r²SCAN+D3(BJ) gives a 2D form of Ga2TeSe (space group P3m1, #156) (1 monolayer) (remark: doubtful: it includes the strain energy of another functional's geometry) an E_form of -0.47 eV/atom.
HSE06@PBE predicts that a neutral Li interstitial in cubic BaF2 (space group Fm-3m) (24-atom cell) has a computed widest DOS gap near the Fermi level EF of 7.535 eV, a computed electronic gap between occupied and empty levels of 0.930 eV, a total magnetization of the cell of 1 μB and a maximum atom-resolved spin moment of 0.032 μB. Experimentally, undoped BaF2 (Fm-3m) has a band gap of 10.5 eV.
PBE+D3(BJ) predicts that TaNbW2Se7Te (space group Cm) has an average DOS within approximately ±0.4 eV of the Fermi level of 0.458 states/eV per atom and a mixing energy relative to Nb2W2Se7Te and Ta2W2Se7Te in the Cm structure of 1.492 meV atom⁻¹.
DFT-PBEsol predicts that I-site Se (SeI) (site 1 of 3) in Ag4BrI3 (space group P3m1, #156) (1 of 12 replaced) (remark: doubtful: the moment doesn't fit the electron count, so bands are partly filled on this k-mesh) has a total magnetization of the cell of 0.522 μB and a maximum atom-resolved spin moment of 0.088 μB.
DFT (LDA) gives TlCsClI (110) (space group P4mm, #99) (film thickness 6.8 Å) an ionisation energy of 5.12 eV.
DFT-PBEsol predicts that InSc3GaYN6 (space group Cm, #8) has an average bond length from Y to its 6 closest atoms of 2.318 Å and an average bond length from Ga to its 6 closest atoms of 2.242 Å.
DFT (r2SCAN) predicts that In2Ga2P3As (space group Pmm2) has a maximum zone-centre phonon frequency ω_max of the modelled cell of 348.5 cm-1.
DFT-PBE predicts that the (11-20) surface of MgHgS2 (space group R3m) (8.3 Å film) has a surface energy σ of 0.33 J m-2.
rev-vdW-DF2 gives SnCu2Ag (11-20) (space group P-6m2, #187) (film thickness 6.1 Å) (remark: doubtful: it includes the strain energy of another functional's geometry) a surface energy σ of 0.96 J m-2.
DFT-PBE predicts that α′-FeCo (110) (film thickness 6.0 Å) has a spin polarization around the Fermi energy of -51.49 % and a maximum atom-resolved spin moment of 2.905 μB.
DFT (r2SCAN) predicts that N substituting for C in Nb2InC MAX phase (space group P63/mmc) (1 in 8) has a cell parameter a of 3.178 Å, a lattice parameter c of 14.43 Å, a doped-site bond distance d_avg, averaged over the 6 nearest neighbours of 2.184 Å and a ΔV/V (per-atom volumes) of -0.396 %.
DFT-PBE gives Ti-site vanadium in TiZr2HfO8 (space group I-42m, #121) (1 of 4 replaced) a ΔE_sub of 2.39 eV.
PET-OMat-S (machine-learned potential) predicts that HfZrNbN3 (space group I4mm) has an E_form of -1.55 eV/atom.
PET-MAD-S 1.6 (machine-learned potential) gives a neutral F interstitial (F_{i}) in SnSSe (space group P3m1, #156) (24-atom host supercell, chemical potentials taken from the elemental phases) (remark: doubtful: it includes the strain energy of another functional's geometry) a defect formation energy of -1.40 eV.
PET-OMAD-S (machine-learned potential) gives Zn2Mg2S3Se (space group P3m1, #156) an average volume per atom of 21.7 Å³ per atom.
DFT-PBEsol predicts that TiHfSi4 (space group Pm, #6) has an average volume per atom of 14.9 Å³ per atom.
DFT-PBEsol predicts that In2Ga3BAl2P8 (space group Pm, #6) (remark: doubtful) has a static relative permittivity of 13.2.
DFT-PBEsol gives Al2NiRh (110) (space group P4/mmm, #123) (film thickness 6.3 Å) (remark: doubtful: it includes the strain energy of another functional's geometry) a surface energy σ of 1.90 J m-2.
DFT-PBE predicts that the (110) surface of bcc Fe (space group Im-3m) (7.9 Å film) has an average DOS within approximately ±0.2 eV of the Fermi level of 1.216 states/eV per atom, a spin polarization around the Fermi energy of 22.65 % and a maximum atom-resolved spin moment of 2.425 μB.
DFT-PBE predicts that cinnabar mercury telluride has a cell parameter a of 4.760 Å, a lattice parameter c of 10.43 Å, a calculated density of 7.988 g/cm3, a mean nearest-neighbour distance of 2.731 Å and a minimum interatomic distance of 2.731 Å. As measured, HgTe (F-43m) has a density of 8.17 g/cm³.
DFT (LDA) gives a sheet of 3R-MoSSe (space group R3m) (2 layers) (remark: doubtful) an ionisation energy of 4.67 eV.
rev-vdW-DF2 gives Ge8S4TeSe3 (space group Cm, #8) an average volume per atom of 22.8 Å³ per atom.
DFT-PBEsol gives a neutral O monovacancy (VO) (4-fold site) in Pt3CoO6 (space group Cmmm, #65) (supercell of 30 atoms) (remark: not the ground state) a computed electronic gap between occupied and empty levels of 0.000 eV.
DFT-PBE gives NbSiC2 (11-20) (space group P3m1, #156) (film thickness 6.4 Å) a surface energy σ of 1.88 J m-2.